Computed values

Ti2ZnGa5 [Cmmm] by DFT-PBEsol → ρ_calc 6.977 g/cm³, mean NN distance 2.645 Å, cell parameter a 5.328 Å, b-axis lattice constant 8.563 Å, lattice parameter c 5.319 Å, mean Ti-site bond distance (CN = 12) 2.788 Å
KNaZnTe2 [I-4m2] by DFT-HSE06 → ρ_calc 3.979 g/cm³, mean NN distance 3.056 Å, cell parameter a 4.591 Å, lattice parameter c 15.15 Å, mean Zn-site bond distance (CN = 8) 3.051 Å
Hf2Mo [I4/mmm] by DFT-r2SCAN → ρ_calc 12.66 g/cm³, mean NN distance 2.839 Å, cell parameter a 3.378 Å, lattice parameter c 10.41 Å, mean Hf-site bond distance (CN = 14) 3.174 Å
chalcopyrite CuBS2 by DFT-r2SCAN → ρ_calc 4.092 g/cm³, mean NN distance 2.026 Å, cell parameter a 4.988 Å, lattice parameter c 9.034 Å, mean separation ⟨d⟩ between boron and its 4 closest neighbors 1.948 Å; vs measured: a = 5.044, c = 8.947 Å (powder X-ray diffraction)
Ti3W2V [P4/mmm] by DFT-r2SCAN (remark: not the ground state; doubtful) → ρ_calc 9.955 g/cm³, mean NN distance 2.719 Å, cell parameter a 3.164 Å, lattice parameter c 9.371 Å, average distance from the Ti site to its first coordination shell 2.868 Å
La4Sc2O9 [Cm] by DFT-HSE06 → ρ_calc 5.447 g/cm³, mean NN distance 2.177 Å, cell parameter a 13.18 Å, b-axis lattice constant 3.805 Å, lattice parameter c 10.71 Å, cell angle beta (conventional cell) 116.4 °
MgZnP [C2/m] by DFT-HSE06 → ρ_calc 3.574 g/cm³, mean NN distance 2.503 Å, cell parameter a 8.675 Å, b-axis lattice constant 3.877 Å, lattice parameter c 6.764 Å, cell angle beta (conventional cell) 99.65 °
CdZn5Se6 [P3m1] by DFT-r2SCAN → ρ_calc 5.330 g/cm³, mean NN distance 2.468 Å, cell parameter a 4.045 Å, lattice parameter c 20.07 Å, mean Cd-site bond distance (CN = 4) 2.604 Å
Mg2AlGa3O8 [R-3m] by DFT-PBEsol → ρ_calc 4.796 g/cm³, mean NN distance 1.953 Å, cell parameter a 5.885 Å, lattice parameter c 14.29 Å, mean Mg-site bond distance (CN = 4) 1.968 Å
WAl [Cmcm] by DFT-PBEsol → ρ_calc 11.65 g/cm³, mean NN distance 2.595 Å, cell parameter a 2.691 Å, b-axis lattice constant 10.17 Å, lattice parameter c 4.395 Å, mean Al-site bond distance (CN = 2) 2.571 Å
Ti4Pt4SiGe3 [P-43m] by DFT-r2SCAN → ρ_calc 9.698 g/cm³, mean NN distance 2.555 Å, cell parameter a 5.930 Å, mean separation ⟨d⟩ between germanium and its 4 closest neighbors 2.581 Å, mean separation ⟨d⟩ between silicon and its 4 closest neighbors 2.529 Å
Rb4HI3 [Pm-3m] by DFT-r2SCAN → ρ_calc 3.137 g/cm³, mean NN distance 3.631 Å, cell parameter a 7.262 Å, mean separation ⟨d⟩ between iodine and its 6 closest neighbors 3.631 Å, mean separation ⟨d⟩ between hydrogen and its 6 closest neighbors 3.631 Å